MgBeSe2 (Cm); DFT-PBEsol; cell volume per atom: 21.1 A^3/atom
CsF3 (R-3m); DFT (r2SCAN); cell volume per atom: 19.1 A^3/atom
InPbSb2 (R-3m); AM05; cell volume per atom: 29.4 A^3/atom
Cd2Zn3S2Te3 (R3m); DFT-PBEsol; cell volume per atom: 26.6 A^3/atom
Au2CdSiTe4 (I-42m); PET-MAD-S 1.6 (machine-learned potential); cell volume per atom: 30.8 A^3/atom
Pd2CuSn (I4/mmm); MACE-MPA-0 (machine-learned potential); cell volume per atom: 15.7 A^3/atom
CoBiS (Pmn2_1), +1.5% (010) biaxial strain; r²SCAN-L; cell volume per atom: 18.8 A^3/atom
K2Na2TiTe4 (C222); DFT-PBEsol; cell volume per atom: 39.1 A^3/atom
K2PbSe2O8 (R-3m), -1.6% (11-20) biaxial strain; PET-OMat-S+D3(BJ) (machine-learned potential); cell volume per atom: 15.3 A^3/atom
HfNiCuIn (F-43m); DFT (r2SCAN); cell volume per atom: 15.5 A^3/atom
HfVN2 (Pmmn); hybrid DFT (HSE06) (remark: not the ground state; doubtful); cell volume per atom: 10.3 A^3/atom
PdCoO2 delafossite, uniaxial strain ε = +0.75% along [1-100]; hybrid DFT (HSE06); cell volume per atom: 10.2 A^3/atom
InCdF3 (Pm-3m); PET-MAD-S 1.6 (machine-learned potential); cell volume per atom: 17.0 A^3/atom
In3AlN3As (P3m1); DFT (r2SCAN); cell volume per atom: 17.1 A^3/atom
tetragonal PdO (P42/mmc); DFT (r2SCAN); cell volume per atom: 12.5 A^3/atom [measured: volume 12.23 Å³/atom (diffraction)]
YAu2In (I4/mmm); DFT (r2SCAN); cell volume per atom: 21.0 A^3/atom [measured: YAu2In (Fm-3m): volume 20.47 Å³/atom (diffraction)]
HfGaAs (P4/nmm); DFT (LDA); cell volume per atom: 17.8 A^3/atom
orthorhombic LaGaO3, +1.5% (001) biaxial strain; DFT (r2SCAN); cell volume per atom: 12.0 A^3/atom [measured: unstrained LaGaO3 (Pnma): volume 11.78 Å³/atom (diffraction)]
Ga5N2As3 (Imm2); SOGGA; cell volume per atom: 17.2 A^3/atom
ScLiZnAl (F-43m); PET-OMAD-S (machine-learned potential); cell volume per atom: 15.8 A^3/atom
Pt3Cu (P4/mmm); TPSS; cell volume per atom: 14.4 A^3/atom
ScSF (P4/nmm); hybrid DFT (HSE06); cell volume per atom: 13.7 A^3/atom
MnTe (Cmc2_1); DFT (r2SCAN); cell volume per atom: 31.5 A^3/atom [measured: MnTe (P63/mmc): volume 25.20 Å³/atom (diffraction)]
Nb4GeC2Sb (P-6m2); DFT (r2SCAN); cell volume per atom: 15.1 A^3/atom
MgCu2GeTe4 (I-42m), at 4 GPa; MS2; cell volume per atom: 26.1 A^3/atom
Zr4GeC2S (P-6m2); DFT-PBEsol; cell volume per atom: 15.6 A^3/atom
BeZnTe2 (P-4m2), uniaxial strain ε = +0.75% along [001]; DFT-PBEsol; cell volume per atom: 25.0 A^3/atom
Cs3Ag2Cl2Br3 (I4/mmm), uniaxial strain ε = +1% along [110]; CHGNet 0.3.0 (machine-learned potential); cell volume per atom: 39.2 A^3/atom
HfZr2B6 (P6/mmm); DFT (r2SCAN); cell volume per atom: 10.2 A^3/atom
Sn3ZnO4 (Amm2); rVV10; cell volume per atom: 18.4 A^3/atom
Li3RhO4 (Cmmm); DFT (r2SCAN) (remark: not the ground state); cell volume per atom: 8.8 A^3/atom
monoclinic As2Se3 (P2_1/c), uniaxial strain ε = -1% along [001]; r²SCAN+D3(BJ); cell volume per atom: 26.1 A^3/atom [measured: unstrained As2Se3 (P21/c): volume 25.62 Å³/atom (diffraction)]